DFT results

Formula, Symmetry, Functional, Volume [Å3/atom], expt.
Fe3Ge, Pm-3m, SevenNet-0 (machine-learned potential), 12, Fe3Ge (P63/mmc): volume 12.21 Å³/atom (diffraction)